First-principles data

Experiment gives Ag (Fm-3m) at ambient pressure a volume of 17.06 Å³/atom (diffraction). Within DFT-PBEsol, Ag (R-3m) (at 2 GPa) is found to have a volume of 16 Å³ per atom. RuWCrN3 (P3m1) was studied in MACE-MPA-0 (machine-learned potential), where its volume equals 10 Å³ per atom. Within WC, AlAuGa (F-43m, #216) is found to have a volume of 19 Å³ per atom. Within AM05, ordered Sn0.25Ge0.25Si0.5O2 (Cmm2, #35) is found to have a volume of 9 Å³ per atom. Within DFT-PBE, Na2OSe (P-6m2, #187) (under 5 GPa pressure) is found to have a volume of 17 Å³ per atom. GeO6Si2 (C222, #21) (under biaxial strain of +1% in the (001) plane) was studied in DFT (r2SCAN), where its volume equals 15 Å³ per atom. beta-cobalt aluminide was studied in DFT-PBE, where its volume equals 12 Å³ per atom. When GaAs (F-43m) is measured, the volume is 22.59 Å³/atom (diffraction). Within PBEsol+D3, rock-salt gallium arsenide is found to have a volume of 18 Å³ per atom. Within DFT-PBE, AlGa5InSb7 (R3m, #160) (under biaxial strain of +1.6% in the (10-10) plane) is found to have a volume of 32 Å³ per atom. niobium phosphide (P-6m2, #187) was studied in DFT (LDA), where its volume equals 16 Å³ per atom. In experiments on As (R-3m), the volume is 21.52 Å³/atom (299 K, diffraction). arsenic (Pm-3m, #221) was studied in MACE-MPA-0 (machine-learned potential), where its volume equals 20 Å³ per atom. Al6As3PSb2 (Pmm2, #25) (+1.2% uniaxial deformation along [010]) was studied in MACE-MPA-0+D3(BJ) (machine-learned potential), where its volume equals 24 Å³ per atom. Within PET-OMat-S (machine-learned potential), C4SiTi6V (P-6m2, #187) is found to have a volume of 12 Å³ per atom. Nb5MoN6 (P-6m2) (-2% biaxial strain in the (0001) plane) was studied in DFT (LDA), where its volume equals 10 Å³ per atom. Measurements on Mg3Sb2 (P-3m1) find a volume of 26.18 Å³/atom (diffraction). Within DFT (r2SCAN), magnesium antimonide (P-3m1, #164) is found to have a volume of 26 Å³ per atom. GeHf3O8 (Cmmm, #65) was studied in rev-vdW-DF2, where its volume equals 12 Å³ per atom.